DFT results

GeClI (Pnma); rVV10; lowest optical-branch frequency at the BZ center (negative for an imaginary mode) 25.30 1/cm
Nb2N (Pnnm); optB88-vdW; DOS within ~0.2 eV of E_F 0.495 states/eV per atom
CdHg4S4Se (R3m); B3PW91; computed electronic band gap 0.7 eV
CsKCd2SPo2 (Cm); GGA-PBEsol; lowest optical-branch frequency at the BZ center (negative for an imaginary mode) 36.61 1/cm
K2AuBr2Cl2 (Cmmm), (001)-plane biaxial strain: -0.5%; r2SCAN+D4+SOC; DOS within ~0.2 eV of E_F 0.448 states/eV per atom; strain energy 0.162 meV per atom; average in-plane stress (σ_xx + σ_yy)/2 (tensile > 0) -0.188 GPa
Mg2Ir3Zn3 (Amm2); vdW-DF2; computed electronic band gap 0.0 eV
Pd9AlIn2 (Immm); HSEsol; DOS within ~0.4 eV of E_F 0.276 states/eV per atom
La2O (P6_3mc); r2SCAN+rVV10; heat of formation -1.9 eV per atom
rhombohedral BaTiO3; r²SCAN; bulk modulus B 118 GPa; vs lab value: bulk modulus = 124 GPa (rhombohedral perovskite, 175 K, high-pressure neutron powder diffraction)
MgZn3S2Te2 (R3m); DFT-LDA; heat of formation -0.7 eV per atom
B4N2AsP (Pm), pressure: 4.5 GPa; GFN1-xTB (tight binding); V/N 9 Å³/atom
Ir8PdPt (P4/m); GGA-PBEsol; bulk modulus B 356 GPa
SnZr3 (I4/mmm); r²SCAN; lowest optical-branch frequency at the BZ center (negative for an imaginary mode) 127.9 1/cm
InGaNBi (P3m1); rMS-RPBEl; DOS within ~0.2 eV of E_F 0.250 states/eV per atom
CaSiO2S (P4mm); DD-PBE0; computed minimum direct energy gap 3.063 eV
In2GaAlSb3As (P1); HSE; computed electronic band gap 0.8 eV